{"compound": "Fe₃AlTe₂", "space_group": "P6₃/mmc", "method": "PBEsol", "density [g cm⁻³]": 6.68, "decomposition energy (negative if stable) [meV per atom]": 86, "total DOS at the Fermi energy [per eV per atom]": 0.40}
{"compound": "ZnAs₂Cl₂", "space_group": "P2/m", "method": "Meep, on r2SCAN with the gap of HSE06", "wire-grid PER at 193 nm [dB]": 29.7, "wire-grid transmittance T at λ = 193 nm [%]": 29}
{"compound": "bixbyite indium(III) oxide", "space_group": "Ia3̄", "method": "r2SCAN", "density [g cm⁻³]": 7.04, "decomposition energy (negative if stable) [meV per atom]": -519, "cohesive energy per atom [eV/atom]": 4.51, "experiment": "density 7.18 g/cm³ (cubic, 298 K), cohesive energy 2152 kJ/mol, or 4.461 eV per atom (cubic, atomization energy at 0 K)"}
{"compound": "chalcopyrite zinc germanium nitride", "method": "r2SCAN", "enthalpy of formation [eV/atom]": -0.33}
{"compound": "Al₂SnO₅", "space_group": "Cm", "method": "HSEsol", "magnetization M [μ_B/atom]": 0.00}
{"compound": "LiRu₇N", "space_group": "Imm2", "system": "wavelength: 633, thickness: 10", "method": "r2SCAN", "smallest principal plasma frequency ħω_p [eV]": 1.87, "middle principal plasma frequency normalised by the highest": 0.91, "optical reflectance for 633 nm light [%]": 66, "LSPR quality factor −ε′/ε″ (λ = 633 nm)": 0.00, "L* colour parameter": 85, "a* value": 0.00}
{"compound": "tin dioxide (SnO₂)", "space_group": "C2/m", "method": "r2SCAN", "cell volume per atom [A^3/atom]": 12.5, "experiment": "SnO2 (P42/mnm): volume 11.91 Å³/atom (diffraction)"}
{"compound": "Nb2B", "space_group": "P42/mnm", "system": "(110) surface", "method": "r2SCAN", "surface energy σ [J m-2]": 2.61}
{"compound": "Ta₂Pb₂CS₂(0001) slab", "space_group": "R3̄m", "method": "r2SCAN+rVV10", "surface energy σ [J m-2]": 0.33}
{"compound": "ReTcAlB₂", "space_group": "Cmcm", "method": "r2SCAN", "magnetization M [μ_B/atom]": 0.00}
{"compound": "CuMg₅O₆", "space_group": "P4/mmm", "method": "r2SCAN+U", "bulk elastic modulus [GPa]": 169}
{"compound": "Ta₂Ru₄CuGe", "space_group": "P4/mmm", "system": "element: Ge", "method": "r2SCAN, harmonic", "r2SCAN frequency of the lowest optical mode at Γ (negative values denote imaginary frequencies) [cm-1]": 87, "max. phonon frequency at q = 0 (r2SCAN, without NAC) [cm-1]": 238, "lowest wavenumber of the cell-doubling phonons calculated with r2SCAN (negative if imaginary) [cm-1]": 54, "frequency of the leading phonon instability in r²SCAN (negative, 0 if no mode is unstable) [cm-1]": 0, "max. phonon freq. (r2SCAN) [cm-1]": 258, "mode-averaged phonon frequency ω_avg from the r2SCAN meta-GGA [cm-1]": 171}
{"compound": "Zr₃Si₂(301) slab", "space_group": "P4/mbm", "method": "r2SCAN", "surface energy σ [J m-2]": 2.16}
{"compound": "CaYHf2N4", "space_group": "P2/m", "method": "r2SCAN", "reflectance contrast between polarisations at 633 nm [points]": 3, "imaginary part of the interband dielectric function averaged over 800–2500 nm": 0.8, "volume-normalized absorption cross-section of a small spherical particle in water, averaged over λ = 700–1350 nm [μm² per μm³]": 35.8, "volume-normalized absorption cross-section of a small spherical particle in water, averaged over λ = 400–700 nm [μm² per μm³]": 4.0}
{"compound": "CeHf7O16", "space_group": "P1", "method": "r2SCAN", "cell volume per atom [A^3/atom]": 11.5}
{"compound": "Y₈Cu₇MgO₂₀", "space_group": "P1", "method": "r2SCAN+U", "remark": "the magnetic order is undecided", "largest atomic magnetic moment [μB]": 0.67, "magnetisation μ0M [T]": 0.02, "energy gain of the FM state over the most stable alternative spin configuration [meV per magnetic atom]": 0.0}
{"compound": "spinel zinc gallate", "space_group": "Fd3̄m", "system": "temperature: 300", "method": "HSE06", "component of the lattice thermal conductivity tensor along c at 300 K (DFT-HSE06, BTE) [W m⁻¹ K⁻¹]": 23.35, "experiment": "thermal conductivity 22.13 W/(m K) (spinel, single crystal, 298 K)"}
{"compound": "lithium hydrosulfide (LiSH)", "space_group": "P4/nmm", "method": "HSE06", "hole Fermi surface complexity factor (HSE06)": 1.0, "smallest principal hole effective mass (HSE06) [m_0]": 1.60, "largest eigenvalue of the HSE06 hole effective mass tensor [m_0]": 2.05, "minimum same-k energy spacing between the topmost valence band and the next near the valence band maximum in HSE06 [eV]": 0.06, "assured HSE06 complexity factor for holes": 1.0, "assured m*_DOS,h (HSE06) [m_0]": 1.74}
{"compound": "CsBi(CO₃)₂", "space_group": "P1̄", "method": "rev-vdW-DF2", "cell volume per atom [A^3/atom]": 14.8}
{"compound": "tantalum disulfide (TaS₂)", "space_group": "P6₃mc", "method": "r2SCAN", "width of the transparency window above the lowest plasmon [eV]": 0.79, "width of the photon-energy range with indefinite permittivity [eV]": 0.71, "chroma √(a*² + b*²)": 8, "L* colour parameter": 55, "a* value": 3, "CIE 1976 colour parameter b*": -8}
{"compound": "Bi₂In₂Te₅", "space_group": "P3̄m1", "method": "vdW-DF-cx", "density [g cm⁻³]": 7.44, "decomposition energy (negative if stable) [meV per atom]": 50, "total DOS at the Fermi energy [per eV per atom]": 0.46}
{"compound": "TmGeO", "space_group": "R3̄m", "method": "r2SCAN", "enthalpy of formation [eV/atom]": -2.46}
{"compound": "ScAl5N5", "space_group": "P3m1", "method": "r2SCAN", "density [g cm⁻³]": 3.32, "decomposition energy (negative if stable) [meV per atom]": 57, "cohesive energy per atom [eV/atom]": 5.72, "total DOS at the Fermi energy [per eV per atom]": 0.08}
{"compound": "manganese aluminum boride MAB phase", "space_group": "Cmmm", "method": "PBEsol", "G-modulus [GPa]": 168, "elastic modulus (E) [GPa]": 409, "experiment": "shear modulus 102 GPa (with 9 to 12 vol% of impurity phases, at 300 K, by resonant ultrasound spectroscopy, on a polycrystal), Young's modulus 243 GPa (with 9 to 12 vol% of impurity phases, at 300 K, by resonant ultrasound spectroscopy, on a polycrystal)"}